First-principles data

Compound  Space group  Case  experimental value  Theory  Remark  Result
IrCu5Al6  Pmmm  -  -  PBE  -  volume per atom 13.5 Å³/atom
GaInN4Sc2  Pmm2  -  -  PBEsol  -  a-axis length 3.174 Å; lattice parameter b 4.504 Å; c-axis length 6.246 Å; density 6.147 g/cm^3; mean nearest-neighbour (NN) spacing 2.192 Å
CN7Ti8  Cmmm  -  -  r²SCAN  -  distance from titanium to the furthest atom in its first coordination sphere 2.146 Å
Cl3CsPb  Amm2  -  -  PBE  -  energy difference ΔE with respect to the Pm-3m phase -9.88 meV per atom
Cl4PbSr  R-3m  +3% [11-20] uniaxial strain  -  PBE  -  volume per atom 29.5 Å³/atom
MgCd3Sn4O8  P3m1  on the lattice of MgCd3Zn4O8  -  PBEsol  doubtful  N(E) within ~0.4 eV of EF 0.092 states/eV per atom
Al3As2P  Cmc2_1  -  -  MACE-MPA-0 (machine-learned potential)  without LO-TO splitting  maximum zone-center phonon frequency (no LO-TO splitting) 384 1/cm
BrClF2Pb2  P4mm  +1.5% [100] uniaxial strain  -  HSE06  -  calculated minimum direct energy gap 4.061 eV
HfO7Sr3Zr  I4mm  -  -  PBEsol  -  me* 0.52 m₀
Cu2Ru  Fm-3m  -  -  LAK  doubtful: it includes the strain energy of another functional's geometry  ΔEf 0.75 eV/atom
CoTi  P4/nmm  -  -  SevenNet-0 (machine-learned potential)  -  volume per atom 13.4 Å³/atom
Ge2V2Te5  P-3m1  -1.5% biaxial strain in the (0001) plane  -  rVV10  -  N(E) within ~0.2 eV of EF 0.866 states/eV per atom; spin polarization ratio near the Fermi energy 95.30 %; largest atomic spin magnetic moment 2.005 μB; strain-induced change in total energy 2.983 meV per atom; avg. in-plane stress (+ = tension) -1.039 GPa
C2HfSi  P6_3mc  at 7.5 GPa  -  PBEsol  -  change in cell volume -3.916 %
Lu  P63/mmc  -  volume 29.50 Å³/atom (diffraction)  PBEsol  -  volume per atom 27.5 Å³/atom
Ce3Cl3O6Ta  P6_3/m  -  volume 15.49 Å³/atom (diffraction)  PET-OMat-S (machine-learned potential)  -  volume per atom 15.8 Å³/atom
PRuTi  P-62m  -  -  PBEsol  -  volume per atom 13.5 Å³/atom
Pd2NiSi6  I4/mmm  -  -  PET-OMat-S (machine-learned potential)  without LO-TO splitting  maximum zone-center phonon frequency (no LO-TO splitting) 347 1/cm
shandite-type Co3InS2Sn  -  -  -  GW (G0W0@PBE)  -  calculated minimum direct energy gap 0.615 eV
C2NbSi  P3m1  -  -  r²SCAN  -  N(E) within ~0.2 eV of EF 0.210 states/eV per atom; shear modulus (VRH average) 83.87 GPa; Young's modulus (Voigt–Reuss–Hill average) 221.4 GPa; elastic stiffness constant C11 363.7 GPa; elastic stiffness constant C12 105.5 GPa; elastic stiffness constant C13 127.3 GPa
AlIn4N3Sb2  Cm  -  -  PET-OMat-S (machine-learned potential)  doubtful: it relaxed to a cell whose proportions differ from the given one's by over 8%  ΔEf -0.08 eV/atom
TiAl2  Cmmm  -1.2% biaxial strain in the (001) plane  -  PBE  -  distance from titanium to the furthest atom in its first coordination sphere 2.967 Å; out-of-plane strain normal to (001) 0.862 %
CdF6Sn  R-3  -  volume 15.06 Å³/atom (diffraction)  CHGNet 0.3.0 (machine-learned potential)  -  volume per atom 16.0 Å³/atom
In2N5Sc2Y  Imm2  +1.6% (001) biaxial strain  -  PET-MAD-S 1.6 (machine-learned potential)  -  strain-induced change in total energy 7.720 meV per atom; avg. in-plane stress (+ = tension) 6.040 GPa
InNaO2  R-3m  -  -  PBEsol  -  volume per atom 15.2 Å³/atom